According to HSE06+D3, Hf2N2IBr (Pmm2) has a calculated Eg^dir of 2.80 eV, a calculated density of 7.56 g/cm^3 and an energy above the convex hull of competing phases of 24 meV atom⁻¹.
According to HSE06+D3, KCN4 (C2/m) has a calculated Eg^dir of 5.73 eV, a calculated density of 2.17 g/cm^3 and an energy above the convex hull of competing phases of 126 meV atom⁻¹.
According to HSE, MgGaF3 (R3m) has a calculated Eg^dir of 4.89 eV.
According to HSE, CaBr2O4 (C2/m) has a calculated Eg^dir of 2.88 eV.
At the r²SCAN level, KHfF5 (Cmcm) shows a calculated Eg^dir of 8.23 eV.
According to HSE, In(NO3)2F (P-1) has a calculated Eg^dir of 5.10 eV.
At the HSE level, PbSnS2 (R3m) shows a calculated Eg^dir of 0.25 eV.
At the HSE level, AuIBr2Cl2 (P-1) shows a calculated Eg^dir of 1.46 eV.
According to HSE, SbB3O6 (C2) has a calculated Eg^dir of 5.85 eV.
According to HSE, NaLiCu2Te2 (P-4m2) has a calculated Eg^dir of 1.72 eV and a calculated density of 5.53 g/cm^3.
According to HSE, Y2Ti3O9 (P-3c1) has a calculated Eg^dir of 4.12 eV.
According to optB88-vdW, WMo2Te6 (R3m) has a calculated Eg^dir of 0.87 eV.
According to HSE, ordered CuI0.5Br0.5 (I-42d) has a calculated Eg^dir of 2.46 eV.
At the HSE level, ordered Sc0.5Ga0.5N (P3m1) shows a calculated Eg^dir of 3.76 eV.
At the HSE level, Na3La3Sn2Se8 (C2) shows a calculated Eg^dir of 1.56 eV, a calculated density of 4.98 g/cm^3 and an energy above the convex hull of competing phases of 21 meV atom⁻¹.
According to HSE, TlAlO2 (R32) has a calculated Eg^dir of 3.77 eV.
According to HSE, tetragonal Sr2MgMoO6 has a calculated Eg^dir of 3.67 eV, a calculated density of 5.31 g/cm^3 and an energy above the convex hull of competing phases of -18 meV atom⁻¹. When it is measured, the band gap is 2.7 eV (powder, diffuse reflectance).
At the HSE level, SrSn3F8 (P4mm) shows a calculated Eg^dir of 3.90 eV.
According to HSE, WOBr3 (P21/c) has a calculated Eg^dir of 1.25 eV.
According to r²SCAN, LiAs (P212121) has a calculated Eg^dir of 1.17 eV.
According to HSE, Cs2PdCl2F2 (Cmmm) has a calculated Eg^dir of 3.49 eV.
According to r2SCAN+rVV10, Nb3O7I (Ama2) (no spin) has a calculated Eg^dir of 1.21 eV.
At the HSE level, ordered K0.6Na0.4I (Immm) shows a calculated Eg^dir of 4.80 eV and a calculated band gap with SOC of 4.46 eV.
At the r²SCAN level, MoBe4C3 (P63/mmc) shows a calculated Eg^dir of 0.50 eV.
At the r²SCAN level, LiGaO2 (Fd-3m) shows a calculated Eg^dir of 4.87 eV. Experiment gives LiGaO2 (orthorhombic, Pna21) a band gap of 5.6 eV.
According to HSE06+D3, Ga(NH3)H3 (Cmc21) has a calculated Eg^dir of 6.03 eV, a calculated density of 1.93 g/cm^3 and an energy above the convex hull of competing phases of 26 meV atom⁻¹.
At the HSE level, AgZnPO4 (I-4) shows a calculated Eg^dir of 4.43 eV.
According to r²SCAN, Ag3P2Te (P21/c) has a calculated Eg^dir of 0.32 eV and a calculated band gap with SOC of 0.20 eV.
At the HSE level, CuAl4As3Se2 (I-4m2) shows a calculated Eg^dir of 1.89 eV.
According to r²SCAN, NaAcO2 (I41/amd) has a calculated Eg^dir of 2.71 eV.
According to HSE, WSeBr4 (Cm) has a calculated Eg^dir of 1.35 eV.
At the HSE level, LiAgSe (P4/nmm) shows a calculated Eg^dir of 1.60 eV.